BLYP predicts that MnFe2Ni9 [Cmmm] has a density of states within about 0.4 eV of the Fermi energy of 0.763 states/eV per atom, a spin polarisation of the electronic states near the Fermi level of -39.59 % and a highest spin moment of any atom of 3.125 Bohr magnetons. Experiment gives unstrained Te (P3221) a highest zone-centre phonon of 142 cm⁻¹ (Raman). DFT-LDA predicts that trigonal Te [P3121] (-1% biaxial strain in the (0001) plane) (remark: without LO-TO splitting) has a maximum zone-center phonon frequency (no LO-TO splitting) of 123 cm^-1. PET-OMAD-S (machine-learned potential) predicts that PtCuOSe [R3m] has a V/N of 13.9 Å3/atom. LDA (VWN) gives dicobalt germanide [Pnma] a net spin moment of 0.18 μB per atom. GGA-PBEsol gives RuPtS4 [Cmmm] (at 9 GPa) an a-axis lattice constant of 7.338 Å, a cell length b of 7.372 Å, a unit-cell parameter c of 3.672 Å, a mass density of 7.095 g/cm^3, a mean distance to the closest neighbouring atom of 2.269 Å and a min. Ru–1NN distance of 2.249 Å. GGA-PBE predicts that Ga2AsSb [R3m] (+4.5% uniaxial strain along [0001], other dimensions held) has a density of states within about 0.2 eV of the Fermi energy of 0.037 states/eV per atom. revTPSS predicts that PtNi4Zn5 [C2/m] has a computed bandgap energy of 0.00 eV. r2SCAN meta-GGA gives In3NP2 [Pm] (-0.8% biaxial strain in the (001) plane) (remark: doubtful: the result may have an error that comes from the set-up or the analysis) a maximum distance from In to its first-shell neighbors of 2.585 Å. r2SCAN meta-GGA predicts that Mn2CoNi [Pmmm] has a highest spin moment of any atom of 3.314 Bohr magnetons. revPBE+D3 gives SnSi3O8 [P-4m2] (remark: doubtful) an orientationally averaged effective hole mass (harmonic average) of 2.148 m_e. GGA-PBEsol predicts that hcp Ru [P63/mmc] has a ρ × λ parallel to the c axis of 3.792 10⁻¹⁶ Ω m². In the lab, LuTe (Fm-3m) shows a = 5.961 Å (diffraction). GGA-PBE predicts that NaCl-type lutetium monotelluride has a mass density of 9.111 g/cm^3, a mean distance to the closest neighbouring atom of 3.021 Å, an a-axis lattice constant of 6.042 Å and an avg. NN distance at the Te site (6 neighbors) of 3.021 Å. SevenNet-l3i5 (machine-learned potential) gives NaAg2SbS4 [I-42m] a V/N of 26.2 Å3/atom. PBE+D4 predicts that InGa2AlAs4 [R3m] (-1% uniaxial strain along [0001]) has a V/N of 24.2 Å3/atom. r2SCAN meta-GGA predicts that La3YO6 [Pm] (-1.5% biaxial strain in the (001) plane, other dimensions held) has an E_strain of 6.483 meV per atom and an average in-plane stress (tensile positive) of -4.193 GPa. GGA-PBE gives InScO3 [C2/m] an a-axis lattice constant of 12.10 Å, a cell length b of 3.253 Å, a unit-cell parameter c of 6.902 Å, a mass density of 5.283 g/cm^3, a mean distance to the closest neighbouring atom of 2.070 Å and a β (conventional cell) of 106.0 deg.